Computed values

anti-CdCl2-type Cs2O (space group R-3m), +2% (0001) biaxial strain by HSE06 -> calculated Eg (direct) 2.528 eV; vs observed: unstrained Cs2O (R-3m): smallest direct gap 2.2 eV (powder, 4.2 K, optical absorption)
ZnGeP2 (space group I-42d), lattice parameters set to CdGeP2 values by PBEsol -> calculated Eg (direct) 0.537 eV; vs observed: unstrained ZnGeP2 (I-42d): smallest direct gap 2.39 eV (300 K, reflectance spectra)
CaBaH4 (space group P-6m2) by MS2 -> calculated Eg (direct) 2.782 eV
CdGaAlSe4 (space group I-4), lattice parameters set to ZnGaAlSe4 values by HSE06 -> calculated Eg (direct) 2.938 eV